Calculated properties

Task: estimate the DFT-HSE06 result for ordered In1.5Al0.5O3 (Ia-3).
Answer: total magnetic moment per atom 0.0 μB per atom

Q: What does DFT-r2SCAN give for DyGa3(210) (Pm-3m)?
A: The specific surface energy is 0.9 J m-2.

Q: What does DFT-r2SCAN give for Fe4Ni5 (I4/mmm)?
A: The shear modulus is 85 GPa and the modulus of elasticity in tension is 224 GPa.

Q: What does DFT-r2SCAN give for BaSn3(10-11) (P63/mmc)?
A: The workfunction is 3.7 eV.

Q: What does DFT-HSE06 give for SrZrGeO5 (C2/c)?
A: The calculated band-gap energy is 5.5 eV.

Q: What does r²SCAN+rVV10 give for Tl5Cd2Te5 (C2/m)?
A: The ΔHf is -0.4 eV atom⁻¹.

In experiments on Ba2OTe (P4/nmm), the optical gap is 2.93 eV (for light polarised perpendicular to c, at an unstated temperature, by optical absorption, on a thin flake of a single crystal).
Q: What does r²SCAN+rVV10 give for Ba2OTe (P4/nmm)?
A: The calculated band-gap energy is 1.0 eV.

Task: estimate the Meep, on r²SCAN with the gap of HSE06 result for CaZrN2 (R-3m).
Answer: efficiency of one zone of a flat lens at a wavelength of 365 nm 13 %